DFT results

Task: estimate the DFT-PBE result for Pb<sub>2</sub>BiTaO<sub>6</sub> (I4/m, No. 87).
Answer: electron effective mass m* 0.38 m0

Task: estimate the DFT-PBE result for GeSn<sub>2</sub> (P-3m1, No. 164).
Answer: density of states N(E) averaged over approximately E<sub>F</sub> ± 0.2 eV 0.110 states/eV per atom

Task: estimate the DFT-PBE result for Hf<sub>2</sub>Fe<sub>3</sub>Ge (P6<sub>3</sub>/mmc, No. 194).
Answer: maximum local spin moment 1.660 μ_B

Q: What does SevenNet-l3i5+D3(BJ) (machine-learned potential) give for CdZnS<sub>2</sub> (P3m1, No. 156) (+1% [0001] uniaxial strain)?
A: The atomic volume is 22.3 Å^3/atom.

Q: What does DFT-r2SCAN give for beta-mercury sulfide (F-43m, No. 216) (remark: without LO-TO splitting)?
A: The highest phonon wavenumber at q = 0 (without LO–TO splitting) is 157 cm-1.
Experimentally, HgS (F-43m) has a highest zone-centre phonon of 177 cm⁻¹ (film, optical spectra).

Task: estimate the non-SCC DFTB (tight binding) result for 4H-silicon carbide (-1.2% (0001) biaxial strain) (remark: without LO-TO splitting).
Answer: highest phonon wavenumber at q = 0 (without LO–TO splitting) 853 cm-1
Measurements on unstrained SiC (3-layer polytype, F-43m) find a highest zone-centre phonon of 795 cm⁻¹ (Raman).

Q: What does DFT-PBEsol give for lithium niobite (LiNbO<sub>2</sub>)?
A: The atomic volume is 9.4 Å^3/atom.
In experiments on it, the volume is 9.66 Å³/atom (diffraction).

Q: What does PET-MAD-S 1.6 (machine-learned potential) give for orthorhombic tridymite (SiO2) (C2221) (+1.5% uniaxial strain along [100], other dimensions held)?
A: The strain energy E<sub>s</sub> is 0.565 meV/atom and the σ (uniaxial, tension positive) is 0.840 GPa.